We ran DFT-r2SCAN on Ca4Ni3(CN)2C (C2/m) and found that its ρ_calc is 3.74 g cm⁻³, its decomposition energy ΔE_d (compound minus competing phases) is 72 meV atom⁻¹, its cohesive energy per atom is 5.02 eV/atom and its electronic DOS g(E_F) is 0.40 per eV per atom. When a (10-11)-oriented hexagonal Sc2Co3Ir surface (P6_3/mmc, hexagonal) is calculated with DFT-r2SCAN, the electron work function is 3.37 eV. We ran DFT-r2SCAN on rhombohedral Mn5Al8 and found that its equilibrium crystal shape (ECS) elongation is 1.01, its flatness of the crystal's equilibrium form is 1, its area-averaged γ of the equilibrium crystal shape (ECS) is 1.39 J m-2, its nanoparticle formation energy (size 5 nm) is -0.021 eV/atom and its Wadell sphericity of the Wulff polyhedron is 0.95. When a (001)-oriented tetragonal CrPd6Te2 surface (I-4m2, tetragonal) is calculated with DFT-r2SCAN, the electron work function is 4.51 eV. When orthorhombic Co5Ga6 (Immm, orthorhombic) is calculated with DFT-r2SCAN, the ρ_calc is 8.68 g cm⁻³, the decomposition energy ΔE_d (compound minus competing phases) is 11 meV atom⁻¹, the cohesive energy per atom is 3.88 eV/atom and the electronic DOS g(E_F) is 0.40 per eV per atom. We ran DFT-r2SCAN on a V_C[0] center in monoclinic HfTa3C4 (P2/c, monoclinic) and found that its ΔM_tot per vacancy is 0.00 μ_B. We ran HSEsol on tetragonal Cd4BeSe5 (I-4, tetragonal) and found that its formation energy from the elements is -0.76 eV/atom. When a (111)-oriented tetragonal HgPb3 surface (P4/mmm, tetragonal) is calculated with DFT-r2SCAN, the surface energy γ is 0.33 J m-2. When naldrettite (Pd2Sb) is calculated with DFT (LDA), the shear modulus is 48 GPa and the Young's modulus (Y) is 132 GPa. When Na2Ti2O5 (C2/m) is calculated with DFT-HSE06, the calculated minimum direct energy gap is 4.89 eV. When a (101)-oriented monoclinic Y5NiS4 surface (C2/m, monoclinic) is calculated with the study of adsorption in HSE06+D4 (starting from r2SCAN's structures), the E_ads(H) from HSE06+D4 is -1.13 eV, the adsorption energy E_ads of CO calculated using HSE06 with the D4 dispersion correction is -2.51 eV and the hydrogen adsorption energy minus CO adsorption energy from HSE06 with the D4 dispersion correction is 1.38 eV. When orthorhombic TaTe5 (Cmcm, orthorhombic) is calculated with vdW-DF3-opt2, the average volume per atom is 30.4 Å3/atom. We ran r2SCAN+rVV10 on the (111) surface of MgGeSb2 (I-42d) (remark: may be polar) and found that its surface energy γ is 0.69 J m-2. We ran HSE06, as a correction to r2SCAN+rVV10 on a (001)-oriented orthorhombic Bi3RuO7 surface (C222_1, orthorhombic) (remark: from the mean of two faces 1.0 eV apart; about 0.7 eV more on a face of like energy) and found that its HSE06 ionisation potential (IP) is 5.26 eV and its E_vac − E_CBM (HSE06, most stable face) is 4.26 eV. When triclinic LiMn(CO3)2 (P-1, triclinic) is calculated with r2SCAN+rVV10, the bulk elastic modulus is 82 GPa. Experiment gives AgGaTe2 (I-42d) a formation enthalpy of -140.2 kJ/mol. We ran r2SCANh on tetragonal silver gallium telluride (I-42d, tetragonal) and found that its formation energy from the elements is -0.39 eV/atom. In experiments on Hg (solid, R-3m), the work function is 4.43 eV (polycrystal, 173 K). We ran r2SCAN+rVV10 on a (01-12)-oriented alpha-mercury surface and found that its electron work function is 4.31 eV. We ran HSE06 with spin-orbit coupling where it matters, at 300 K on cristobalite-type BPO4 (I-4) and found that its conduction-band DOS effective mass from HSE06 is 0.56 m_0. When NiGeO3 (R-3) is calculated with r2SCAN+U, the net magnetization is 0.00 Bohr magnetons per atom. When cubic niobium nitride (Fm-3m, cubic) is calculated with r2SCAN+rVV10, the net magnetization is 0.00 Bohr magnetons per atom. We ran r2SCAN+rVV10 on triclinic MnCd12As23 (P1, triclinic) and found that its net magnetization is 0.00 Bohr magnetons per atom. When TiAl3-type TaPd3 is calculated with DFT-r2SCAN, the bulk elastic modulus is 231 GPa. When YAgTe2 (trigonal, CuScS2 type, P3m1) is measured, the density is 6.6 g/cm³ (X-ray). When rhombohedral YAgTe2 (R-3m, rhombohedral) is calculated with r2SCAN+rVV10, the ρ_calc is 6.50 g cm⁻³, the decomposition energy ΔE_d (compound minus competing phases) is 61 meV atom⁻¹ and the cohesive energy per atom is 4.14 eV/atom. When FeCuSb (P4/nmm) is measured, the ordered moment is 1.5 μB (for Fe, neutron powder diffraction) and the saturation moment per atom is 0.5667 μB (polycrystal, 2 K, SQUID magnetometry). We ran DFT-r2SCAN on tetragonal FeCuSb (P4/nmm, tetragonal) and found that its largest atomic magnetic moment is 2.81 μ_B, its μ_0M_s is 0.63 T, its magnitude of the spin polarisation P at the Fermi energy is 22 % and its energy advantage of parallel spin alignment over the best alternative arrangement is 17 meV per magnetic atom.